## Mo6ReMn (space group I4/mmm)
r2SCAN meta-GGA results
energy gain of the FM state over the most stable alternative spin configuration: 118 meV per magnetic atom

## Th2Ta3O11 (space group P-62m), spin polarization neglected
r2SCAN meta-GGA results
ΔEf: -3.3 eV atom⁻¹

## K2Ba(O2)2 (space group C2/m)
r2SCAN meta-GGA results
remark: the crystal is unstable
reaction energy for O2 evolution: 1.22 eV per molecule

## LuCu2Al (space group R-3m)
r2SCAN meta-GGA results
cell volume per atom: 16 A^3/atom

## β-CrPO4 (space group Cmcm)
r²SCAN+rVV10 results
maximum local magnetic moment: 2.38 Bohr magnetons
spontaneous magnetization: 0.00 T
energy gain of the FM state over the most stable alternative spin configuration: -14 meV per magnetic atom
measured: ordered moment 2.5 μB (β, CrVO4 type, for Cr, neutron diffraction)

## LiAlH4 (space group P-42c)
r2SCAN meta-GGA results
calculated Eg: 5.2 eV

## KOs2O5(OH) (space group Cc)
r²SCAN+rVV10 results
D_calc: 6.39 g/cc
energy relative to competing phases: 37 meV/atom
E_coh per atom: 5.03 eV atom⁻¹

## Ba2CuReO6 (space group C2/c), spin polarization neglected
r2SCAN meta-GGA results
ΔEf: -2.2 eV atom⁻¹

## NaMnO2 (space group I41/amd)
r²SCAN+U results
D_calc: 4.39 g/cc
energy relative to competing phases: 120 meV/atom
electronic DOS g(EF): 0.06 per eV per atom
measured: NaMnO2 (β, Pmmn): density 4.2 g/cm³

## monoclinic Li2MnO3
r2SCAN meta-GGA results
calculated smallest direct band-gap energy Eg,dir: 2.78 eV
measured: optical gap 2.03 eV (roughly, at an unstated temperature, from the optical absorption edge)

## PtAu (space group P4/mmm)
r2SCAN meta-GGA results
cell volume per atom: 16 A^3/atom

## Ca2LaCu6 (space group P6/mmm)
r2SCAN meta-GGA results
magnetic moment per atom: 0.0 Bohr magnetons per atom

## PtAc2N2 (space group I4/mmm)
r2SCAN meta-GGA results
calculated Eg: 0.1 eV

## Mg3CuB4 (space group P-6m2)
r2SCAN meta-GGA results
D_calc: 3.29 g/cc
E_coh per atom: 4.31 eV atom⁻¹
electronic DOS g(EF): 0.22 per eV per atom

## CsHg2GaS4 (space group I-42m)
r²SCAN+rVV10 results
magnetic moment per atom: 0.0 Bohr magnetons per atom

## K4TiS4 (space group P-43m)
DFT (PBE) results
D_calc: 2.03 g/cc
energy relative to competing phases: 10 meV/atom
E_coh per atom: 3.61 eV atom⁻¹